Calculated properties

Within BLYP, Cs₂BrI (P4/mmm) is found to have a theoretical minimum direct band gap of 3.921 eV.

ScInGa₂N₄ (scandium indium gallium nitride) (Pm) was studied in PBEsol, where its electron band mass equals 0.19 m_e.

Within MACE-MPA-0 (machine-learned potential), NiAs-type SnPt (P6₃/mmc) is found to have a volume of 20.9 Å³ per atom. When it is measured, the volume is 19.81 Å³/atom (diffraction).

Within r2SCAN+rVV10, W₂GeSi₃ (Pm) (remark: doubtful: it includes the strain energy of another functional's geometry) is found to have an E_form of -0.21 eV/atom.